Calculated properties

## ZrNbCN (P3m1)
r²SCAN+rVV10 results
density of states within about 0.4 eV of the Fermi level: 0.263 states/eV per atom

## ordered PbSe<sub>0.375</sub>Te<sub>0.625</sub> (P-4m2), Au-for-Pb substitution (site 1 of 4), 1 in 16
DFT (r2SCAN) results
lattice constant a: 6.374 Å
lattice constant c: 12.80 Å
mean distance from the doped site to its 6 nearest neighbours: 3.132 Å
change in volume per atom: -1.353 %

## MgNi<sub>2</sub>Al (P4/mmm)
MACE-MPA-0 (machine-learned potential) results
elastic constant C44: 84.50 GPa
Poisson's ratio (Hill average): 0.298
longitudinal speed of sound in a polycrystal: 5.811 km/s
transverse speed of sound in a polycrystal: 3.116 km/s
elastic Debye temperature: 440.4 K

## EuHg<sub>3</sub> (P6<sub>3</sub>/mmc), (0001)-oriented surface, 10.1 Å film
DFT (r2SCAN) results
remark: not the ground state
magnetic moment: 1.84 μB per atom

## LiTaCoAl (F-43m)
PBEsol+SOC results
computed widest gap near the Fermi level: 0.665 eV
computed gap between filled and empty levels: 0.665 eV

## Ba5Nb4O15 (P-3m1), Ta substituting for Nb (3-fold site), 1 in 4
DFT (r2SCAN) results
lattice constant a: 5.808 Å
lattice constant c: 11.83 Å
mean distance from the doped site to its 3 nearest neighbours: 1.859 Å
change in volume per atom: 0.092 %

## RaSr<sub>2</sub>F<sub>6</sub> (I4/mmm)
DFT (r2SCAN) results
electron effective mass: 0.57 electron masses

## Ru<sub>2</sub>Ni (Cmcm), (001)-oriented surface, 6.3 Å film
DFT (PBEsol) results
density of states within about 0.2 eV of the Fermi level: 1.289 states/eV per atom

## pilsenite (Bi<sub>4</sub>Te<sub>3</sub>), I-for-Te substitution (6-fold site), 1 in 12
DFT (r2SCAN) results
lattice constant a: 4.506 Å
lattice constant c: 43.26 Å
mean distance from the doped site to its 6 nearest neighbours: 3.406 Å
change in volume per atom: 0.768 %

## ordered In<sub>0.5</sub>Al<sub>0.5</sub>Se (P-1)
DFT (PBEsol) results
lowest optical phonon at the zone centre (negative if imaginary): 14.77 cm⁻¹

## InGa4ScN6 (Pmm2)
MACE-MPA-0 (machine-learned potential) results
transverse speed of sound in a polycrystal: 3.487 km/s
elastic Debye temperature: 495.5 K

## MnPt3Cu (Cmcm), (001) surface, 7.7 Å film
SevenNet-0 (machine-learned potential) results
remark: not the ground state
surface energy: 1.45 J/m²

## Tl<sub>2</sub>HgGeTe<sub>4</sub> (I-42m), (100)-oriented surface, 12.5 Å film
hybrid DFT (HSE06) results
ionization energy: 5.53 eV

## VNi (P4/nmm), neutral missing vanadium atom, 32-atom cell, Ni-rich
DFT (PBEsol) results
formation energy: 2.49 eV

## Zr2VTe4 (C2/m), (001) surface, 12.1 Å film
DFT (r2SCAN) results
work function: 4.88 eV

## La<sub>3</sub>Cu (Imm2), (100)-oriented surface, 3.6 Å film
BEEF-vdW results
density of states within about 0.2 eV of the Fermi level: 1.834 states/eV per atom

## Cs5AuAs2 (R-3m), Ni substituting for Au, 1 in 4
DFT (r2SCAN) results
lattice constant a: 6.241 Å
lattice constant c: 28.36 Å
mean distance from the doped site to its 2 nearest neighbours: 2.291 Å
change in volume per atom: -0.923 %

## La<sub>2</sub>Ni<sub>3</sub> (Cmce)
DFT (PBEsol) results
lattice constant a: 4.936 Å
lattice constant b: 9.514 Å
lattice constant c: 7.785 Å
density: 8.246 g/cm³
mean distance to the nearest neighbour: 2.641 Å
shortest distance between two atoms: 2.464 Å
observed: a = 5.114, b = 9.732, c = 7.907 Å (diffraction, on the paper's own axes)

## MgCd2Zn3S6 (P3m1), neutral Mg-on-Zn antisite (site 2 of 3), 48-atom cell, from the pure elements
DFT-LDA results
remark: doubtful: it includes the strain energy of another functional's geometry
formation energy: -1.40 eV

## In<sub>7</sub>GaAs<sub>6</sub>Sb<sub>2</sub> (Pm)
hybrid DFT (HSE06) results
computed widest gap near the Fermi level: 0.252 eV
computed gap between filled and empty levels: 0.252 eV

## Sc<sub>6</sub>Al<sub>2</sub>CO (Fm-3m), neutral interstitial Al, 30-atom cell, from the pure elements
vdW-DF3-opt1 results
remark: doubtful: it includes the strain energy of another functional's geometry
formation energy: 3.18 eV

## MgCdS2, (010) film, about 13 Å thick, with Sn for the outermost Mg
hybrid DFT (HSE06) results
ionization energy: 4.08 eV

## BaMoF<sub>6</sub> (R-3m), (11-20)-oriented surface, 3.7 Å film
hybrid DFT (HSE06) results
largest spin moment on one atom: 1.274 μB

## TiGeO<sub>4</sub> (I4<sub>1</sub>md), neutral missing Ge atom, 48-atom cell
DD-r²SCANH results
remark: doubtful: the moment doesn't fit the electron count, so bands are partly filled on this k-mesh
computed widest gap near the Fermi level: 1.280 eV
computed gap between filled and empty levels: 0.000 eV
net spin moment of the cell: 3.75 μB
largest spin moment on one atom: 0.756 μB